{"compound": "AuGaO2", "space_group": "R-3m", "method": "PBEsol", "ΔHf [eV atom⁻¹]": -1.25}
{"compound": "CuZnO₂", "space_group": "P3m1", "method": "MACE-MPA-0 (machine-learned potential)", "remark": "without LO-TO splitting", "highest phonon wavenumber at q = 0 (without LO–TO splitting) [1/cm]": 441}
{"compound": "Ge₂PBr", "system": "two-dimensional structure, uniaxial ε = +2.4% along the shortest lattice translation", "method": "PBE", "EA [eV]": 4.61}
{"compound": "MgGeZnO₃", "space_group": "P3m1", "method": "PBEsol", "ρ [g/cm^3]": 4.448, "mean nearest-neighbor separation [angstrom]": 2.002, "lattice parameter a [angstrom]": 3.266, "lattice parameter c [angstrom]": 16.99, "mean bond length between the Ge site and its 4 nearest neighbours [angstrom]": 2.214}
{"compound": "InCuBr₃", "space_group": "P2₁/c", "method": "PBEsol", "ΔHf [eV atom⁻¹]": -0.58}
{"compound": "BeSm3CrS7", "space_group": "P63", "method": "PBE", "ΔHf [eV atom⁻¹]": -1.89}
{"compound": "ferroelectric LiTaO₃", "space_group": "R3c", "system": "Cc input geometry", "method": "MACE-MPA-0 (machine-learned potential)", "volume per atom [Å3/atom]": 10.9, "measured": "volume = 10.56 Å³/atom (diffraction)"}
{"compound": "HfSiO₄", "space_group": "P-6m2", "system": "+2% biaxial strain in (10-10), no Poisson relaxation", "method": "r2SCAN+D3(BJ)-ATM", "ΔE vs. the undeformed cell [meV/atom]": 13.65, "average in-plane stress (tensile positive) [GPa]": 4.610}
{"compound": "θ-Al₂O₃", "space_group": "C2/m", "method": "LDA", "volume per atom [Å3/atom]": 9.2, "measured": "volume = 9.37 Å³/atom (diffraction)"}
{"compound": "GeCdZn2O4", "space_group": "Pm", "method": "PBEsol", "electron effective mass m* [m_e]": 0.83}
{"compound": "InGaSeTe", "space_group": "Ima2", "method": "PBEsol", "volume per atom [Å3/atom]": 26.6}
{"compound": "Pb₂SnTaO₆", "space_group": "P4/mmm", "method": "SevenNet-0 (machine-learned potential)", "remark": "without LO-TO splitting", "highest phonon wavenumber at q = 0 (without LO–TO splitting) [1/cm]": 617}
{"compound": "ferroelectric LiNbO₃", "system": "-1.5% biaxial strain in (10-10), no Poisson relaxation", "method": "PBEsol", "calculated lowest direct band-gap energy E_dir [eV]": 3.529, "measured": "unstrained LiNbO3 (R3c): smallest direct gap = 3.8 eV (single crystal, optical absorption)"}
{"compound": "Ba₂CaZr₃O₉", "space_group": "P-3m1", "method": "SCAN", "calculated bandgap [eV]": 3.75}
{"compound": "GaN", "system": "(11-20) in-plane biaxial strain of +1.6%", "method": "PBEsol", "low-frequency dielectric constant": 10.9, "measured": "unstrained GaN (P63mc): static permittivity = 9 (300 K)"}
{"compound": "Ag₂NiSn", "space_group": "F-43m", "system": "under uniaxial strain of -0.5% in the [001] direction", "method": "WC", "volume per atom [Å3/atom]": 16.5}
{"compound": "Mg3Bi", "space_group": "Pm-3m", "method": "r2SCAN", "electronic density of states near the Fermi level (within about 0.2 eV) [states/eV per atom]": 0.348, "mean Fermi speed [10⁵ m/s]": 10.85}
{"compound": "hexagonal Ni₂In", "method": "PBE", "volume per atom [Å3/atom]": 14.1, "measured": "volume = 12.97 Å³/atom (diffraction)"}
{"compound": "Na₁₆TbNi₁₂", "space_group": "I-43m", "method": "PBE", "volume per atom [Å3/atom]": 19.2}
{"compound": "GaAlN2", "space_group": "R3m", "method": "PET-OMAD-S (machine-learned potential)", "second-order elastic constant C44 [GPa]": 36.16}
{"compound": "InNa₃O₂", "space_group": "Pmmm", "method": "PBE", "ΔHf [eV atom⁻¹]": -0.98}
{"compound": "V2Se3Te", "system": "sheet", "method": "PBE", "average in-plane Young's modulus Y2D [N/m]": 69.24, "maximum site-projected spin moment [μ_B]": 1.026}
{"compound": "ordered CoGe₀.₄Si₀.₆", "space_group": "C2/m", "system": "(001) in-plane biaxial strain of +1.5%", "method": "MACE-MPA-0 (machine-learned potential)", "volume per atom [Å3/atom]": 11.4}
{"compound": "SnZnGe2N4", "space_group": "Cm", "method": "r2SCAN", "electron effective mass m* [m_e]": 0.45}
{"compound": "PdNb₂S₆", "system": "two-dimensional structure", "method": "LDA", "electronic density of states near the Fermi level (within about 0.2 eV) [states/eV per atom]": 0.164}
{"compound": "AlBN₂", "space_group": "P-3m1", "system": "pressurized to 1.5 GPa", "method": "PET-OMAD-S+D3(BJ) (machine-learned potential)", "volume per atom [Å3/atom]": 11.4}
{"compound": "Au₅Pb₂O₆", "space_group": "P-31m", "method": "LDA", "ΔHf [eV atom⁻¹]": -0.47}
{"compound": "Ge₂ScSbTe₅", "space_group": "R3m", "method": "rev-vdW-DF2", "wavenumber of the lowest-lying optical phonon at the Brillouin zone centre (negative if imaginary) [1/cm]": 25.10}
{"compound": "ordered Cd₀.₅Zn₀.₅SnO₃", "space_group": "R3", "system": "R3 configuration, 46% heteroatomic pairs", "method": "PBE", "volume per atom [Å3/atom]": 12.7}
{"compound": "ZnAl2Se4", "system": "sheet", "method": "WC", "remark": "doubtful", "work function φ [eV]": 3.10}
{"compound": "Ta₂O₅", "space_group": "C2/m", "system": "initial space group C2/m", "method": "r2SCAN", "remark": "doubtful: it includes the strain energy of another functional's geometry", "ΔHf [eV atom⁻¹]": -2.96, "measured": "Ta2O5 (phase not stated): formation enthalpy = -489 kcal/mol (298 K)"}
{"compound": "ordered Sn₀.₂₅Si₀.₇₅C", "space_group": "Amm2", "system": "under uniaxial strain of -1.6% in the [100] direction", "method": "PBEsol", "electron effective mass m* [m_e]": 0.29}